DFT results

ZrSnO4 (zirconium tin oxide) [I4_1/a] by MACE-MPA-0 (machine-learned potential) -> formation energy from the elements -2.60 eV/atom
ZrBrCl, neutral Br-on-Cl antisite in a sheet, 36-atom cell by SG4 -> CBM depth below vacuum 3.71 eV
intermetallic Ti7Bi [I4/mmm] by r2SCAN -> lattice parameter a 4.075 Å, lattice parameter c 17.47 Å
intermetallic V4W3Mn [P4/mmm] by PET-OMat-S (machine-learned potential) -> Hill shear modulus 71.68 GPa, E_VRH 194.9 GPa, elastic stiffness constant C11 366.9 GPa, elastic stiffness constant C12 165.7 GPa, elastic stiffness constant C13 163.8 GPa, elastic stiffness constant C33 366.2 GPa
K2AuCoO4 (potassium gold cobalt oxide) [Amm2], (010) surface plane, thickness t = 8.8 Å by HISS -> theoretical energy band gap 3.93 eV
Zr4C3O [Cmmm], neutral O-site vacancy, 32-atom supercell, referenced to the pure elements by r2SCAN -> formation enthalpy 5.59 eV
intermetallic TaAu4 [C2/m], neutral Au-site vacancy (site 2 of 2), 30-atom supercell by r2SCAN -> DOS within ~0.4 eV of EF 0.607 states/eV per atom
RhAsS [Pmn2_1] by MACE-MPA-0 (machine-learned potential) -> mean atomic volume 17.2 A^3/atom
intermetallic NbNi8 [I4/mmm] by HSE06 (remark: doubtful: it includes the strain energy of another functional's geometry) -> formation energy from the elements -0.07 eV/atom
Hf3ZrCo4Ni4Zn4 [P-43m] by PET-OMat-S (machine-learned potential) -> bulk modulus K 150 GPa
Ca3Ga2O6 (calcium gallium oxide) [I4/mmm], (101) surface plane, thickness t = 7.4 Å by LDA (remark: doubtful: it includes the strain energy of another functional's geometry) -> surface energy σ 1.02 J m⁻²
SrPt2InSb [P21/m], (010) surface, 6.8 Å film by r2SCAN -> DOS within ~0.2 eV of EF 0.618 states/eV per atom
SrMg5Bi4 [P-3m1], La substituting for Sr, 1 in 4 by HSE06 (remark: doubtful: the k-mesh, or the interpolation on it, may be too coarse) -> theoretical width of the largest electronic gap close to EF 0.441 eV
scheelite-type calcium molybdate [I4_1/a], Fe substituting for Ca, on 1 of 4 sublattice sites by DD-RSH-CAM -> theoretical width of the largest electronic gap close to EF 5.583 eV, theoretical energy gap between occupied and unoccupied states 5.583 eV, total magnetic moment per cell 4 μB, maximum site-projected spin moment 3.816 μB [experiment: undoped CaMoO4 (I41/a): band gap 3.87 eV (powder, optical band gap)]
Ti3SnH (titanium tin hydride) [Pm-3m] by PBEsol -> DOS within ~0.4 eV of EF 1.027 states/eV per atom
Sc2SnN (scandium tin nitride) [P6_3/mmc], (11-20) surface plane, thickness t = 8.2 Å by MS-B86bl -> theoretical energy band gap 0.00 eV
intermetallic SrRhAuGa2 [P4/nmm] by r2SCAN+D3(BJ)-ATM -> formation energy from the elements -0.71 eV/atom
In4B4P2Sb3As3 [Fmm2] by r2SCAN -> mean atomic volume 21.8 A^3/atom
intermetallic TiCoSn [P6_3/mmc], neutral Ti on the Co site, 36-atom supercell, referenced to the pure elements by HSE06 (remark: doubtful: it includes the strain energy of another functional's geometry) -> formation enthalpy -0.13 eV
V2Pd2C [R-3m] by PBEsol -> bulk modulus K 215 GPa
Zr4SnSe5Te5 [P3m1], Sb substituting for Te (site 5 of 5), on 1 of 15 sublattice sites by rVV10 -> substitutional energy 1.43 eV
NaCa3Bi2H (sodium calcium bismuth hydride) [Immm], (100) surface plane, thickness t = 4.6 Å by HISS+SOC -> CBM depth below vacuum 1.93 eV
intermetallic Ru2CoCuAl2 [P4/mmm], (110) surface plane, thickness t = 4.1 Å by PBEsol -> DOS within ~0.2 eV of EF 1.230 states/eV per atom, spin polarization P close to the Fermi level -33.30 %, maximum site-projected spin moment 0.989 μB
Heusler FeCo2Ge [Fm-3m], Sn substituting for Co, 1 in 16 by PBEsol -> DOS within ~0.4 eV of EF 1.085 states/eV per atom, spin polarization P close to the Fermi level -65.21 %, total magnetic moment per cell 41.3 μB, maximum site-projected spin moment 2.792 μB
TaW2Mo [Immm], (010) surface, 4.5 Å film by PET-OMat-S (machine-learned potential) -> surface energy σ 2.85 J m⁻²
V2TiMoO8 (vanadium titanium molybdenum oxide) [Cmm2] by PBEsol -> DOS within ~0.4 eV of EF 0.486 states/eV per atom, spin polarization P close to the Fermi level 35.38 %, maximum site-projected spin moment 1.033 μB
Al2SnIBr5 [P1] by HSE06+D3 -> alloy formation enthalpy from the R3 parent compounds Al2SnI6 and Al2SnBr6 0.495 meV/atom
intermetallic NiSn2 [Fm-3m], neutral native Ni interstitial, 24-atom supercell by PBEsol -> DOS within ~0.4 eV of EF 0.436 states/eV per atom
MgYGe [I4/mmm], (001) surface, 22.7 Å film by PBEsol -> DOS within ~0.2 eV of EF 0.283 states/eV per atom
GaAl3P3Bi [R3m] by HISS -> mean atomic volume 22.6 A^3/atom
Hf2ZnSi (hafnium zinc silicide) [P2_1/m], (010) surface plane, thickness t = 9.2 Å by r2SCAN -> mean nearest-neighbor separation 2.572 Å, distance between the top and bottom atomic planes of the slab 7.777 Å, shortest nearest-neighbor distance 2.396 Å
TaMoN (tantalum molybdenum nitride) [P4/nmm], Hf substituting for Mo, on 1 of 8 sublattice sites by r2SCAN -> DOS within ~0.4 eV of EF 0.303 states/eV per atom